Computed values

[MACE-MPA-0 (machine-learned potential)] HgFeAl4Se8 [F-43m]: E_f = -0.63 eV/atom
[PBE+rVV10L] VSnS3Se [P3m1, trigonal] (remark: doubtful: it includes the strain energy of another functional's geometry): E_f = -0.58 eV/atom
[r2SCAN meta-GGA] cubic BZO: E_f = -3.60 eV/atom [expt.: formation enthalpy = -1780 kJ/mol (298 K, Barin's thermochemical tables)]
[revTPSS] Ta2NbCN2 [Imm2, orthorhombic] (remark: doubtful: it includes the strain energy of another functional's geometry): E_f = -0.89 eV/atom
[DFT-LDA] InGaS2 [P63mc] (remark: doubtful: it includes the strain energy of another functional's geometry): E_f = -0.67 eV/atom
[DFT-LDA] HfTiSi2O8 [I-4m2, tetragonal] (remark: doubtful: it includes the strain energy of another functional's geometry): E_f = -3.39 eV/atom
[MACE-MPA-0 (machine-learned potential)] TiNbO4 [Pmn21, orthorhombic]: E_f = -2.89 eV/atom
[MACE-MPA-0 (machine-learned potential)] PtCuTi [F-43m, cubic]: E_f = -0.15 eV/atom